DFT results

Experiment gives unstrained Sb2Se2Te (R3m) a volume of 28.79 Å³/atom (diffraction). Sb2Se2Te (R3m) (under biaxial strain of +1% in the (0001) plane) was studied in PBE+D3(BJ), where its cell volume per atom equals 28.1 A^3/atom.